We ran HSE06+D3 on GeBr4 (space group No. 121) and found that its average volume per atom is 39.0 A^3/atom. In experiments on GeBr4 (P21/c), the volume is 34.68 Å³/atom (93 K, diffraction).

We ran HSE06 on CaHfNb2O8 (space group I-4m2) and found that its average volume per atom is 13.6 A^3/atom.

We ran r2SCAN on Nb5Al3C (space group P63/mcm) and found that its density of states N(E) averaged over approximately EF ± 0.4 eV is 0.491 states/eV per atom.

When Au5Sr (space group No. 191) is calculated with r2SCAN, the average volume per atom is 21.3 A^3/atom. In experiments on it, the volume is 21.10 Å³/atom (diffraction).

When ScYTe4 (space group No. 15) is calculated with PBEsol, the average volume per atom is 27.4 A^3/atom.

We ran PBEsol on Al2Cd2SiGeO8F2 (space group No. 5) and found that its transverse sound velocity vt of the polycrystalline aggregate is 3.193 km s⁻¹ and its elastic-constant Debye temperature TD is 479.8 K.

We ran MACE-MPA-0+D3(BJ) (machine-learned potential) on Al2InAs3 (space group No. 8) (Cm order) and found that its ΔHf is -0.33 eV/atom.

When YZnSn2 (space group P4/nmm) is calculated with r²SCAN-L, the density of states N(E) averaged over approximately EF ± 0.2 eV is 0.403 states/eV per atom.

We ran HSE06+D3 on AlSeCl (space group No. 59) and found that its computed minimum direct band gap is 2.327 eV.

When Cd2BaP2 (space group No. 164) is calculated with PET-OMAD-S (machine-learned potential) (remark: without LO-TO splitting), the highest-frequency Γ mode without LO–TO splitting is 254 1/cm. Measurements on it find a highest zone-centre phonon of 262 cm⁻¹ (powder, Raman).

We ran MN12-SX on Pb4SSe2Te (space group F222) and found that its computed bandgap is 0.89 eV.

When AlFe3 (space group No. 225) (+2% biaxial strain in the (111) plane) is calculated with WC, the density of states N(E) averaged over approximately EF ± 0.2 eV is 0.912 states/eV per atom, the average band velocity magnitude at EF is 2.532 10⁵ m/s, the spin polarization around the Fermi energy is -51.38 % and the maximum spin magnetic moment on a single atom is 2.361 Bohr magnetons. In experiments on unstrained AlFe3 (Fm-3m), the ordered moment is 2.14 μB (for Fe, Fe I site).

When Pb3Cl2Br4 (space group No. 164) (on the lattice of Sn3Cl2Br4) is calculated with HSE06, the computed minimum direct band gap is 3.539 eV and the 50th-percentile optical transition energy is 6.526 eV.

We ran PBEsol on zeta-phase Ta4C3 and found that its bulk modulus B0 is 304 GPa.

When Ni2PdSi2 (space group No. 139) is calculated with r2SCAN, the average volume per atom is 13.0 A^3/atom.

When C14H10Br2 (space group No. 14) (at 0.5 GPa) is calculated with HSE06+D3, the longest Br–neighbour distance in the first coordination sphere is 1.901 Å and the relative change in volume ΔV/V0 is -4.207 %.

We ran PET-OMat-S (machine-learned potential) on GaPtLaSi (space group No. 63) and found that its isotropic shear modulus μ (Hill approximation) is 44.14 GPa, its E_VRH is 114.6 GPa, its Poisson's ratio from the Hill-averaged bulk and shear moduli is 0.298, its longitudinal wave speed cL in a polycrystal is 4.224 km s⁻¹, its transverse sound velocity vt of the polycrystalline aggregate is 2.266 km s⁻¹ and its elastic-constant Debye temperature TD is 273.7 K.

When BiBa2Cl (space group No. 166) is calculated with PET-OMAD-S (machine-learned potential), the elastic constant C44 is 13.17 GPa, the Poisson's ratio from the Hill-averaged bulk and shear moduli is 0.274, the longitudinal wave speed cL in a polycrystal is 2.353 km s⁻¹, the transverse sound velocity vt of the polycrystalline aggregate is 1.313 km s⁻¹ and the elastic-constant Debye temperature TD is 128.0 K.

We ran PBEsol on PdAgCo4 (space group No. 123) and found that its density of states N(E) averaged over approximately EF ± 0.2 eV is 0.860 states/eV per atom, its spin polarization around the Fermi energy is -61.13 % and its maximum spin magnetic moment on a single atom is 1.708 Bohr magnetons.

When CuGePS (space group No. 160) is calculated with LDA (remark: doubtful: it includes the strain energy of another functional's geometry), the ΔHf is -0.29 eV/atom.

We ran PBEsol on BiLuSr2O6 (space group No. 12) (-0.8% biaxial strain in the (010) plane) (remark: doubtful) and found that its hole eff. mass (directional harmonic avg.) is 1.432 m₀.

When Ga2Ru3Ti5 (space group No. 156) is calculated with PBEsol, the average volume per atom is 15.2 A^3/atom.

We ran vdW-DF2 on Cd3AuSr4 (space group No. 25) and found that its density of states N(E) averaged over approximately EF ± 0.2 eV is 0.758 states/eV per atom.

When MnCdSi (space group No. 129) (on the lattice of MgMnSi) is calculated with r2SCAN, the elastic constant C13 is 45.64 GPa, the elastic constant C33 is 183.7 GPa, the elastic constant C44 is 32.45 GPa, the maximum spin magnetic moment on a single atom is 2.633 Bohr magnetons, the Poisson's ratio from the Hill-averaged bulk and shear moduli is 0.221 and the longitudinal wave speed cL in a polycrystal is 4.186 km s⁻¹.

We ran HSE06 on La2LuScO6 (space group P-6m2) and found that its computed minimum direct band gap is 3.047 eV and its hole eff. mass (directional harmonic avg.) is 1.605 m₀.

We ran GW (G0W0 from PBEsol) on AuCl3 (space group No. 14) and found that its computed bandgap is 2.81 eV.

We ran rev-vdW-DF2 on Bi2STe2 (space group No. 10) and found that its average volume per atom is 32.0 A^3/atom. In experiments on Bi2STe2 (R-3m), the volume is 32.29 Å³/atom (diffraction).

When ZnRu3Ta8 (space group No. 123) (on the lattice of Zr8Ru3Zn) is calculated with optB86b-vdW, the computed bandgap is 0.00 eV.

We ran PBEsol+DMFT on V2WHf2Se10 (space group No. 164) and found that its largest persistent d-electron local moment in the paramagnet is 1.090 Bohr magnetons, its largest unscreened (instantaneous) d-shell local moment is 2.053 Bohr magnetons and its quasiparticle mass renormalisation is 1.942.

When Sn2NiAuCu (space group No. 156) is calculated with PBEsol, the bulk modulus B0 is 117 GPa.

When RuCu8 (space group I4/mmm) is calculated with PBEsol, the ΔHf is 0.14 eV/atom.

When LiNbIrTl (space group F-43m) (on the lattice of LiNbIrAl) is calculated with PET-OMAD-S (machine-learned potential), the isotropic shear modulus μ (Hill approximation) is 63.47 GPa, the E_VRH is 175.9 GPa, the elastic constant C11 is 292.4 GPa, the elastic constant C12 is 237.2 GPa, the elastic constant C44 is 109.8 GPa and the Poisson's ratio from the Hill-averaged bulk and shear moduli is 0.385.